Simulation summary

Formula & Space group & System & Theory & Remark & Result & experiment \\
\hline
rhombohedral Ag-Cu-Al compound AgCuAl2 & R3m, No. 160 & - & PET-OMat-S (machine-learned potential) & - & shear modulus (Hill average) 44.65 GPa; Young's modulus (Hill average) 116.8 GPa; elastic constant C11 148.1 GPa; elastic constant C12 78.90 GPa; elastic constant C13 65.35 GPa; elastic constant C33 202.1 GPa & - \\
monoclinic Ge6 Si5 Sn1 & Pm, No. 6 & uniaxial [100] strain of +0.8% & GFN1-xTB (tight binding) & - & energy relative to the unstrained cell 0.447 meV/atom; uniaxial stress, positive in tension 0.758 GPa & - \\
FeMnNi & Fmm2 & - & MEAM (force field) & - & shear modulus (Hill average) 53.77 GPa; Young's modulus (Hill average) 145.2 GPa & FeMnNi (alloy, Fm-3m): shear modulus = 76.1 GPa (293 K) \\
rhombohedral Li8VO6 (lithium vanadium oxide) & R-3, No. 148 & - & GGA-PBEsol & - & volume 8 Å³/atom & - \\
spinel Y2CdS4 & - & (001) in-plane biaxial strain of +1.5% & r²SCAN & - & calculated band gap 1.6 eV & - \\
hexagonal ThSi (thorium monosilicide) & P6_3/mmc, No. 194 & uniaxial [0001] strain of -3% & r²SCAN & without LO-TO splitting & highest zone-center phonon frequency 266 cm-1 & - \\
CuNiF4 & Cmmm & - & GGA-PBE & doubtful & density of states within about 0.2 eV of the Fermi level 0.820 states/eV per atom; spin polarisation near the Fermi level -24.76 % & - \\
trigonal Re1 Se3 Te1 W1 & P3m1, No. 156 & - & PBE+D3(BJ) & - & density of states within about 0.2 eV of the Fermi level 0.510 states/eV per atom; spin polarisation near the Fermi level 18.93 %; largest spin moment on one atom 0.420 μB & - \\
NaCoTaO4 & P4322 & - & r²SCAN & - & largest spin moment on one atom 2.670 μB & - \\
trigonal ordered Ga0.5Al0.5N & P3m1, No. 156 & - & GGA-PBEsol & - & lowest optical phonon at the zone centre (negative if imaginary) 85.92 cm⁻¹; mean electronic relative permittivity 5.238; long-wavelength refractive index (mean over directions) 2.289; birefringence (extraordinary less ordinary index) -0.009 & Ga0.5Al0.5N (alloy, P63mc): electronic permittivity = 4.4 (film, in the basal plane, infrared ellipsometry) \\
hexagonal Mo-Fe-Sn compound MoFeSn & P6_3/mmc, No. 194 & - & SCAN & - & net magnetic moment 0.0 μB/atom & - \\
orthorhombic Ge2 Hf1 O6 Zr1 & Amm2, No. 38 & - & MACE-MPA-0 (machine-learned potential) & - & lowest optical phonon at the zone centre (negative if imaginary) -233.2 cm⁻¹ & - \\
tetragonal TaO2Br (tantalum dioxybromide) & P4/mmm, No. 123 & - & GGA-PBE & - & formation energy -2.1 eV/atom & - \\
monoclinic ordered Mg0.25Zn0.75Te & Cm, No. 8 & - & GGA-PBEsol & - & volume 29 Å³/atom & - \\
tetragonal ordered PbTe0.5S0.5 & P4/mmm, No. 123 & - & r²SCAN & doubtful & density of states within about 0.2 eV of the Fermi level 0.311 states/eV per atom; mean Fermi velocity 6.820 10⁵ m/s & - \\
rutile hafnia & - & - & r²SCAN & - & volume 12 Å³/atom & HfO2 (P21/c): volume = 11.53 Å³/atom (diffraction) \\
trigonal YSc2N3 (yttrium scandium nitride) & P-3m1, No. 164 & - & PET-MAD-S 1.6 (machine-learned potential) & - & elastic constant C44 146.5 GPa; Poisson's ratio (Hill average) 0.171; longitudinal speed of sound in a polycrystal 8.580 km/s; transverse speed of sound in a polycrystal 5.405 km/s; elastic Debye temperature 765.3 K & - \\
rhombohedral antimony & R-3m, No. 166 & (0001) in-plane biaxial strain of -1% & GGA-PBE & doubtful & density of states within about 0.2 eV of the Fermi level 0.111 states/eV per atom & - \\
LaYO3 & P3m1 & - & GGA-PBE & - & static dielectric constant 24 & LaYO3 (Pnma): static permittivity = 29 (film, La2O3 and Y2O3 combined 1:1) \\
tetragonal ThRu2Ge2 (thorium ruthenium germanide) & I4/mmm, No. 139 & - & GGA-PBEsol & - & elastic constant C33 260.6 GPa; elastic constant C44 76.49 GPa; Poisson's ratio (Hill average) 0.306; longitudinal speed of sound in a polycrystal 4.996 km/s; transverse speed of sound in a polycrystal 2.643 km/s; elastic Debye temperature 336.6 K & - \\
Pb3Si5Ge8 & Pmm2 & - & LDA+SOC & doubtful: it includes the strain energy of another functional's geometry & formation energy 0.2 eV/atom & - \\
monoclinic Li2TaNbO6 (lithium tantalum niobium oxide) & C2/c, No. 15 & - & GGA-PBE & - & hole mass (harmonic mean over directions) 1.633 m_e; energy relative to the C2 order -0.247 meV/atom & - \\
monoclinic LiCoF4 (lithium cobalt fluoride) & P2_1/c, No. 14 & - & r²SCAN & not the ground state; without LO-TO splitting & highest zone-center phonon frequency 595 cm-1 & - \\
CaSbBr & Fmmm & - & GGA-PBE & - & density of states within about 0.2 eV of the Fermi level 0.268 states/eV per atom & - \\